Computed values

Calculations on WMo2Cr (P4/mmm) with rev-vdW-DF2 yield a density of states N(E) averaged over approximately EF ± 0.4 eV of 0.750 states/eV per atom. Calculations on Ru2SnPb3 (Fmm2) with SevenNet-l3i5 (machine-learned potential) yield a vt (polycrystal) of 1.260 km/s and a Debye temperature from elastic constants of 151.3 K. Calculations on the (100) surface of TiFePt2 (I4/mmm) (7.7 Å film) with PBEsol+DMFT yield a theoretical band gap Eg of 0.0 eV. With PBEsol, we obtain for the (100) face of calcium nickel antimonide (CaNiSb2) (No. 129) (slab thickness = 10.8 Å) a surface energy γ of 0.9 J/m². Calculations on iron thallium sulfide (Fe2TlS2) (No. 139) with r2SCAN yield a density of states N(E) averaged over approximately EF ± 0.4 eV of 0.441 states/eV per atom. Calculations on a freestanding sheet of barium bismuth fluoride (BaBi2F12) (No. 2) (N = 2 layers) with HSE06+D3(BJ) yield a theoretical lowest direct bandgap of 4.991 eV. With PBEsol, we obtain for neutral La on the Sr site (La_{Sr}) in strontium lanthanum silicide (SrLaSi3) (No. 63) (30-atom simulation cell) a density of states N(E) averaged over approximately EF ± 0.4 eV of 0.571 states/eV per atom. With r²SCAN+D4, we obtain for a neutral Se monovacancy (V_{Se}) (5-fold site) in potassium selenide (K2Se5) (No. 12) (28-atom simulation cell) a theoretical largest energy gap near the Fermi level of 1.107 eV and a theoretical HOMO-LUMO energy gap ΔEHL of 1.107 eV. With HSE06, we obtain for the (010) face of Hf-Co-Ga compound Hf2Co4Ga3 (No. 12) (slab thickness = 8.6 Å) a total magnetic moment per atom of 0.6 μB/atom. As measured, ZrP2O7 (Pbca) has a volume of 14.01 Å³/atom (diffraction). With SevenNet-0 (machine-learned potential), we obtain for ZrP2O7 (Pnnm) a cell volume per atom of 16 Å³ per atom. Calculations on Ag2SeS3Ta2O14 (No. 6) with rev-vdW-DF2 yield a theoretical band gap Eg of 2.3 eV. With r2SCAN, we obtain for the Cs-Mg-Bi compound CsMgBi (No. 129) a C13 of 9.92 GPa, a C33 of 23.47 GPa, a C44 of 6.56 GPa, a νH of 0.241, a longitudinal sound velocity vl (polycrystalline) of 2.470 km/s and a vt (polycrystal) of 1.442 km/s. Calculations on a neutral Cu monovacancy (V_{Cu}) (site 1 of 3) in Ca-Cu compound CaCu12 (No. 12) (26-atom simulation cell) with PBEsol yield a density of states N(E) averaged over approximately EF ± 0.4 eV of 0.319 states/eV per atom. Calculations on Mg2BaP2O8(10-11) (No. 147) (slab thickness = 8.0 Å) with r²SCAN+D3(BJ)-ATM (remark: doubtful: it includes the strain energy of another functional's geometry) yield a surface energy γ of 0.5 J/m². Calculations on an Ag atom occupying a Si lattice site (Ag_{Si}) in orthorhombic BeSiN2 (No. 33) (1/8 substitution) with r²SCAN+D3(BJ)-ATM yield a theoretical largest energy gap near the Fermi level of 4.152 eV and a theoretical HOMO-LUMO energy gap ΔEHL of 0.760 eV. With HISS+SOC, we obtain for Al5P2As3(100) (No. 5) (slab thickness = 8.8 Å) a theoretical band gap Eg of 0.9 eV. With r2SCAN, we obtain for the (100) face of Ba-Au-In-Sn compound BaAu2InSn (No. 119) (slab thickness = 6.9 Å) a WF of 3.6 eV. With r2SCAN, we obtain for a Li atom occupying an Au lattice site (Li_{Au}) in Hf-Co-Au compound Hf3Co2Au3 (No. 189) (1/9 substitution) a substitution energy E_sub of 0.9 eV. With PBEsol, we obtain for sodium titanium nickel sulfide (Na2TiNi2S4) (No. 12) a smallest interatomic separation of 2.183 Å. Calculations on a neutral Te monovacancy (V_{Te}) in strontium aluminum telluride (SrAl2Te4) (No. 97) (28-atom cell, μi = μi(pure element)) with vdW-DF-C09 (remark: doubtful: it includes the strain energy of another functional's geometry) yield a formation energy E_f of 2.6 eV. With HSE06, we obtain for Hg2Cd2STe3(010) (No. 8) (slab thickness = 9.0 Å) an EA of 4.0 eV. With PET-OMat-S (machine-learned potential), we obtain for the Nb-Ir compound Nb3Ir5 (No. 38) a Debye temperature from elastic constants of 353.5 K. With HSE06, we obtain for the (100) surface of RuIr2Cu2Al4 (I-4m2) (4.0 Å film) a theoretical band gap Eg of 0.2 eV. Calculations on the (10-11) face of Pt-Cu-In compound Pt2CuIn4 (No. 166) (slab thickness = 3.7 Å) with LDA yield a density of states N(E) averaged over approximately EF ± 0.2 eV of 0.533 states/eV per atom. Calculations on Ti3B4 (Immm) with PET-OMat-S (machine-learned potential) yield a cell volume per atom of 10 Å³ per atom. With HISS, we obtain for a P atom occupying a N lattice site (P_{N}) in K2N2F (No. 2) (1/14 substitution) a density of states N(E) averaged over approximately EF ± 0.4 eV of 0.160 states/eV per atom. With r2SCAN, we obtain for a neutral Pt vacancy in Ca6RhPt (P-31c) (32-atom cell) an average outward breathing displacement of the defect's nearest neighbours of 0.017 Å and a maximum displacement of a host atom from its unrelaxed position of 0.066 Å. With PBEsol, we obtain for InSbSe3(100) (No. 62) (slab thickness = 10.1 Å) a ⟨dNN⟩ of 2.657 Å, a slab thickness d between the centres of the outermost atoms of 11.77 Å and a smallest interatomic separation of 2.565 Å. With PBEsol, we obtain for Hg2Zn3Se2Te3 (R3m) a bulk modulus K of 51 GPa. Calculations on an Al atom occupying a Cr lattice site (Al_{Cr}) in calcium lanthanum chromium oxide (CaLa2CrO6) (No. 148) (1/4 substitution) with r2SCAN (remark: doubtful: the cells may differ in a second way, such as a distortion that only some of them made, so their differences needn't come from the stated change) yield a density of states N(E) averaged over approximately EF ± 0.4 eV of 0.191 states/eV per atom. Calculations on lanthanum gold arsenide (La3Au2As4) (No. 12) with PBEsol (remark: without LO-TO splitting) yield a highest Γ-point phonon frequency of 205 cm⁻¹. With r²SCAN+rVV10+SOC, we obtain for Hf substituting for Ba in Ba2LaTaO6 (R-3) (1 in 8) a substitution energy E_sub of 3.8 eV.